## CdSb-type ZnSb, -2% uniaxial strain along [100]
r2SCAN+rVV10 results
volume: 24 Å³/atom
experimental value: unstrained ZnSb (Pbca): volume = 24.41 Å³/atom (diffraction)

## Mg<sub>3</sub>Ti<sub>2</sub>O<sub>7</sub> [Cmc2<sub>1</sub>, orthorhombic], -1.2% biaxial strain in the (001) plane
rigid-ion Morse (force field) results
volume: 10 Å³/atom

## TaRuCo2 [P4/mmm], +5.4% shear strain between [110] and [001]
LDA results
density of states within about 0.2 eV of the Fermi level: 1.016 states/eV per atom
mean Fermi velocity: 3.325 10⁵ m/s
energy relative to the unstrained cell: 22.13 meV/atom
shear stress: 10.73 GPa

## SnO, sheet
LDA results
remark: doubtful: it relaxed to a cell whose proportions differ from the given one's by over 8%
lowest optical phonon at the zone centre (negative if imaginary): 97.07 cm⁻¹

## CuH4CoO4 [P-1]
r2SCAN+rVV10 results
computed band gap: 0.5 eV

## SnSb2Te4, sheet
LDA results
lowest optical phonon at the zone centre (negative if imaginary): 34.18 cm⁻¹

## WMoS<sub>4</sub> [P-6m2, hexagonal], -1.2% biaxial strain in the (0001) plane
PBEsol+SOC results
mean electron effective mass: 0.49 m_e

## SnSiO4 [P2], +2.4% biaxial strain in the (010) plane, other dimensions held
PBEsol results
mean electron effective mass: 0.48 m_e

## CuSn<sub>3</sub> [C2/m, monoclinic]
PBEsol results
remark: doubtful
energy relative to the P63/mmc structure: -87.57 meV/atom

## SrSc<sub>2</sub>TiO<sub>6</sub> [R32, rhombohedral]
MACE-MPA-0 (machine-learned potential) results
remark: without LO-TO splitting
highest zone-center phonon frequency: 729 cm-1

## HfPtS2Se2 [P2/m]
LDA results
computed smallest direct gap: 0.573 eV

## Li<sub>2</sub>CdGe [Fm-3m, cubic]
r²SCAN results
remark: doubtful
mean Fermi velocity: 8.569 10⁵ m/s

## Ba<sub>3</sub>Mo<sub>2</sub>O<sub>7</sub> [I4/mmm, tetragonal], -3% biaxial strain in the (110) plane
r²SCAN results
computed band gap: 0.0 eV

## Si<sub>2</sub>GeN<sub>4</sub> [P2<sub>1</sub>/m, monoclinic], +1.2% biaxial strain in the (100) plane
GFN1-xTB (tight binding) results
hole mass (harmonic mean over directions): 2.136 m_e
energy relative to the unstrained cell: 3.253 meV/atom
mean in-plane stress, positive in tension: 3.673 GPa

## TaNbC [P3m1, trigonal], -1.5% biaxial strain in the (11-20) plane
PBEsol results
strain normal to the (11-20) plane: 1.032 %

## Ge<sub>3</sub>Si [P3m1, trigonal], -1% uniaxial strain along [0001]
PBEsol results
volume: 22 Å³/atom

## stishovite (SiO2) [P42/mnm]
WC results
remark: doubtful: it includes the strain energy of another functional's geometry
formation energy: -2.7 eV/atom
experimental value: formation enthalpy = -874.4 kJ/mol (stishovite, 298 K)

## SnHfO3, sheet
PBEsol results
ionization energy: 5.5 eV

## YGaN<sub>2</sub> [P3m1, trigonal]
PBE results
remark: doubtful
hole mass (harmonic mean over directions): 5.854 m_e

## BaCaTi2O6 [I-42m], +1.2% biaxial strain in the (100) plane
HSE03 results
computed smallest direct gap: 3.244 eV

## InGaN<sub>2</sub> [P3m1, trigonal], +1.5% biaxial strain in the (0001) plane
GFN1-xTB (tight binding) results
remark: without LO-TO splitting
highest zone-center phonon frequency: 458 cm-1

## La<sub>2</sub>TiFeO<sub>6</sub> [Fm-3m, cubic]
PBEsol results
computed band gap: 0.0 eV

## alpha-B [R-3m], +2.4% shear strain between [1-100] and [0001]
WC results
remark: doubtful
mean electron effective mass: 0.70 m_e
experimental value: unstrained B (β-rhombohedral, R-3m): electron mass = 4.5 m_e

## wurtzite InAs [P63mc], +1% biaxial strain in the (0001) plane
PBE results
volume: 30 Å³/atom
experimental value: unstrained InAs (F-43m): volume = 27.79 Å³/atom (diffraction)

## HfTaW<sub>2</sub>Si<sub>4</sub> [Pmmm, orthorhombic]
LDA+SOC results
density of states within about 0.2 eV of the Fermi level: 0.512 states/eV per atom

## SiGe<sub>3</sub>O<sub>8</sub> [C2, monoclinic], +2% uniaxial strain along [010], other dimensions held
GLLB-SC results
hole mass (harmonic mean over directions): 3.524 m_e

## hexagonal TaB<sub>2</sub>
MS2 results
density of states within about 0.2 eV of the Fermi level: 0.329 states/eV per atom
mean Fermi velocity: 8.930 10⁵ m/s

## Fe<sub>4</sub>CoPdNi<sub>2</sub> [P4/mmm, tetragonal]
EAM (force field) results
remark: doubtful: it relaxed to a cell whose proportions differ from the given one's by over 8%
elastic constant C44: 107.9 GPa
Poisson's ratio (Hill average): 0.347
longitudinal speed of sound in a polycrystal: 5.119 km/s
transverse speed of sound in a polycrystal: 2.479 km/s
elastic Debye temperature: 363.2 K

## Bi<sub>5</sub>SbSe<sub>6</sub> [P3m1, trigonal], +6.75% shear strain between [1-100] and [0001]
HSE06 results
computed band gap: 0.2 eV

## hexagonal Ni<sub>2</sub>In [P6<sub>3</sub>/mmc, hexagonal]
PBEsol results
volume: 13 Å³/atom
experimental value: volume = 13.56 Å³/atom (diffraction)

## MgZnO<sub>2</sub> [P3m1, trigonal], -2% biaxial strain in the (0001) plane
PBE results
computed band gap: 1.7 eV
experimental value: Mg0.5Zn0.5O (alloy): band gap = 4.5 eV (film)

## α-MoTe<sub>2</sub>, +2% biaxial strain in the (0001) plane, other dimensions held
HSE06@PBE results
computed band gap: 1.0 eV
experimental value: unstrained MoTe2 (P63/mmc): band gap = 1.0 eV (single crystal, resistivity versus temperature)